DFT results

According to DFT-r2SCAN, Zr8Rh (I4/mmm) (on the lattice of Nb8Rh) has a N(E) within ~0.2 eV of E_F of 1.129 states/eV per atom.
At the DFT-PBEsol level, Pd2TeSeS2 (P1) (P1 order with 44% unlike pairs) shows a configurational energy (P21 ordering taken as zero) of -7.314 meV atom⁻¹.
At the DFT-PBEsol level, BaMn3O4 (Cmmm) (on the lattice of BaCu3O4) (remark: doubtful) shows a net spin moment of 1.29 Bohr magnetons per atom.
At the PET-OMat-S (machine-learned potential) level, Pb4SnSe2Te3 (I4mm) (remark: without LO-TO splitting) shows an ω_max(Γ) of 131 cm-1.
At the DFT-HSE06 level, Cu2HgSnS2Te2 (Fmm2) (remark: doubtful: it includes the strain energy of another functional's geometry) shows an E_f of -0.28 eV atom⁻¹.
According to DFT-PBEsol, RbBaCl3 (P4/mbm) has a CBM effective mass of 0.46 mₑ.
At the BEEF-vdW level, PtAuAg2 (R-3m) shows a N(E) within ~0.2 eV of E_F of 0.345 states/eV per atom and an average Fermi velocity of 9.575 10⁵ m/s.
According to DFT-PBEsol, vanadium diselenide (P4_2/mnm) has a mean atomic volume of 19.6 Å³/atom.
At the SevenNet-l3i5 (machine-learned potential) level, WNi7 (Fm-3m) (remark: without LO-TO splitting) shows an ω_max(Γ) of 294 cm-1.
According to DFT-r2SCAN, InGeTe3 (P21/m) (remark: doubtful: it includes the strain energy of another functional's geometry) has an E_f of -0.15 eV atom⁻¹.
According to WC, Y3CoZn2 (P4/mmm) (at 3 GPa) has a spin polarization around the Fermi energy of -10.77 % and a maximum site-projected spin moment of 0.698 μB.
At the DFT-PBEsol level, SrCaSSe (R3m) shows a polycrystalline shear modulus in the Voigt-Reuss-Hill approximation of 34.23 GPa, an E_Hill of 84.39 GPa, a second-order elastic constant C11 of 94.96 GPa, a second-order elastic constant C12 of 27.53 GPa and a second-order elastic constant C13 of 34.92 GPa.
At the HSE06@PBE level, LaHfNO2 (Pmma) (at 7.5 GPa) shows a computed band gap E_g of 2.51 eV. Experimentally, LaHfNO2 (Pnma) at ambient pressure has a band gap of 3.35 eV.
At the TM level, VPd (P4/mmm) (remark: doubtful: it includes the strain energy of another functional's geometry) shows an E_f of -0.19 eV atom⁻¹.
According to DFT-PBEsol, Cs2InF5 (P4/mmm) has an E_f of -2.73 eV atom⁻¹.
According to HSE06+D3, In7GaSe5S3 (P3m1) (at 4.5 GPa) has a computed E_g^dir of 1.352 eV.
According to vdW-DF-cx, MgGeS2 (P4/mmm) has a second-order elastic constant C44 of 33.88 GPa, a Poisson's ratio from the Hill-averaged bulk and shear moduli of 0.216, a longitudinal wave velocity of the polycrystalline aggregate of 6.184 km s⁻¹, a speed of sound (shear waves, polycrystal) of 3.721 km s⁻¹ and an elastic-constant Debye temperature T_D of 458.7 K.
According to DFT-HSE06, CsAlTe2 (Immm) (at 6 GPa) has a unit-cell edge length a of 6.153 Å, a cell length b of 7.506 Å, a unit-cell parameter c of 11.19 Å, a crystallographic density D_x of 5.335 g/cm^3, a nearest-neighbor distance averaged over all atoms of 2.794 Å and a shortest Cs–neighbor distance in the first coordination shell of 3.497 Å.
At the MACE-MPA-0 (machine-learned potential) level, Co2Ag3Ir3 (Amm2) shows an E_f of 0.33 eV atom⁻¹.
At the PBEsol+SOC level, Nb2PtAl3 (R-3m) shows a mean atomic volume of 15.4 Å³/atom.
According to TPSS, InAl2P2As (P3m1) (on the lattice of GaAl2P2As) has a computed E_g^dir of 1.133 eV.
At the DFT-HSE06 level, Ba2FePbF6 (P4/mmm) (on the lattice of Ba2FePbO6) shows a maximum site-projected spin moment of 2.910 μB.
According to DFT-PBEsol, Nb3WSi2C6 (P3m1) has a mean atomic volume of 12.5 Å³/atom.
According to r2SCAN+D3(BJ), KSbBr4 (C2/m) has a directionally averaged hole effective mass (harmonic mean) of 0.948 mₑ, a polycrystalline shear modulus in the Voigt-Reuss-Hill approximation of 7.52 GPa, an E_Hill of 19.04 GPa and a Poisson's ratio from the Hill-averaged bulk and shear moduli of 0.267.